Q: What does GGA-PBEsol give for Ba2BiInSe5 (Cmc21)?
A: The a-axis lattice constant is 4.301 Å, the lattice constant b is 18.996 Å and the unit-cell parameter c is 13.063 Å.
Experiment gives it a = 4.328, b = 19.117, c = 13.181 Å (293 K, diffraction, on the paper's own axes).

Q: What does r²SCAN give for corundum-type Mg4Nb2O9?
A: The a-axis lattice constant is 5.158 Å and the unit-cell parameter c is 14.008 Å.
Experimentally, it has a = 5.171 Å (Nb2Mn4O9 type).

Q: What does optB88-vdW give for ferroelectric lithium tantalate (R3c)?
A: The a-axis lattice constant is 5.160 Å and the unit-cell parameter c is 13.876 Å.
When it is measured, a = 5.154, c = 13.781 Å (single crystal, 298 K, congruent composition).

Task: estimate the rev-vdW-DF2 result for Bi2Ga4O9 (Pbam).
Answer: a-axis lattice constant 7.961 Å, lattice constant b 8.396 Å and unit-cell parameter c 5.962 Å
As measured, Bi2Ga4O9 (Pbam) has a = 7.46, b = 8.058, c = 5.747 Å (293 K, diffraction, on the paper's own axes).

Q: What does BEEF-vdW give for orthorhombic lithium borohydride?
A: The a-axis lattice constant is 7.154 Å, the lattice constant b is 4.469 Å and the unit-cell parameter c is 6.673 Å.

Task: estimate the revPBE+D3 result for CsCdInTe3 (C2/c) (remark: it relaxed far from the starting structure).
Answer: a-axis lattice constant 12.535 Å, lattice constant b 12.534 Å, unit-cell parameter c 24.466 Å and crystallographic angle β 100.57 deg

Q: What does optB86b-vdW give for orthorhombic gadolinium monosilicide (GdSi) (Pnma)?
A: The a-axis lattice constant is 7.985 Å, the lattice constant b is 3.849 Å and the unit-cell parameter c is 5.736 Å.
In experiments on it, a = 7.973, b = 3.858, c = 5.753 Å (diffraction, on the paper's own axes).

Q: What does r2SCAN+D3 give for melilite-type Sr2CdGe2OS6?
A: The a-axis lattice constant is 9.606 Å and the unit-cell parameter c is 6.201 Å.
In the lab, Sr2CdGe2OS6 (P-421m) shows a = 9.608 Å (single crystal, 296 K, single-crystal X-ray diffraction).

Task: estimate the vdW-DF3-opt2 result for HfGeO4 (I41/a).
Answer: a-axis lattice constant 4.870 Å and unit-cell parameter c 10.524 Å
As measured, HfGeO4 (I41/a) has a = 4.849 Å (scheelite, X-ray diffraction).

Q: What does r2SCANh give for CaB4O7 (P21/c)?
A: The a-axis lattice constant is 7.794 Å, the lattice constant b is 9.864 Å, the unit-cell parameter c is 14.367 Å and the crystallographic angle β is 121.40 deg.

Task: estimate the HSE06+D3 result for calcite-type iron carbonate (remark: D3 may have made this false).
Answer: a-axis lattice constant 4.670 Å and unit-cell parameter c 15.253 Å
Measurements on it find a = 4.692, c = 15.38 Å (siderite, single crystal, X-ray diffraction).

Task: estimate the GGA-PBE result for calcite-type iron borate.
Answer: a-axis lattice constant 4.658 Å and unit-cell parameter c 14.649 Å
As measured, it has a = 4.628, c = 14.488 Å (calcite type, 298 K, X-ray powder diffraction).